Computed values

BaHOI [P63mc]
functional: HSE06+BSE
n at 589 nm including e–h interaction: 2.019

MgZn2Se3 [P-4m2]
functional: G0W0+BSE
n at 589 nm including e–h interaction: 2.634

AlBN2 [Pc]
functional: G0W0+BSE
n at 589 nm including e–h interaction: 2.226

Be2SSe [P-4m2], +0.8% uniaxial strain along [110]
functional: HSE06+BSE
n at 589 nm including e–h interaction: 2.555

SnSiO4 [Cmmm], +1% uniaxial strain along [001]
functional: HSE06+BSE
n at 589 nm including e–h interaction: 1.957

GaAl2N3 [Imm2]
functional: HSE06+BSE
n at 589 nm including e–h interaction: 2.326
measured: GaAl2N3 (alloy, P63mc): refractive index = 2.174 (film, in the basal plane, prism coupling at 632.8 nm)

2H-silicon carbide [P63mc], -1.2% uniaxial strain along [1-100]
functional: G0W0+BSE
n at 589 nm including e–h interaction: 2.715
measured: unstrained SiC (2H, P63mc): refractive index = 2.6686 (at 500 nm)

rhombohedral LAO [R-3c], +2.4% uniaxial strain along [1-100]
functional: HSE06+BSE
n at 589 nm including e–h interaction: 2.155
measured: unstrained LaAlO3 (R-3c): refractive index = 2 (at 1240 nm, spectroscopic ellipsometry)

aluminum nitride [P42/mnm], +2% biaxial strain in the (110) plane, other dimensions held
functional: HSE06+BSE
n at 589 nm including e–h interaction: 2.190
measured: unstrained AlN (P63mc): refractive index = 2.2

InGaS2 [Pmn21]
functional: HSE06+BSE
n at 589 nm including e–h interaction: 3.305

wolframite-type gallium tantalate, +1% uniaxial strain along [100]
functional: HSE06+BSE
n at 589 nm including e–h interaction: 2.263

barium peroxide [C2/m], on the lattice of SrO2
functional: HSE06+BSE
n at 589 nm including e–h interaction: 1.964
measured: unstrained BaO2 (I4/mmm): refractive index = 1.85 (at 589 nm, greatest principal value)

In3PO7 [R3m]
functional: HSE06+BSE
n at 589 nm including e–h interaction: 1.893

Mg3CdTe4 [P-43m], at 4 GPa
functional: HSE06+BSE
n at 589 nm including e–h interaction: 2.803

BeCdSe2 [P-4m2], on the lattice of BeZnSe2
functional: HSE06+BSE
n at 589 nm including e–h interaction: 2.779

BaZnBO3F [P-6], +3% biaxial strain in the (11-20) plane, other dimensions held
functional: HSE06+BSE
n at 589 nm including e–h interaction: 1.793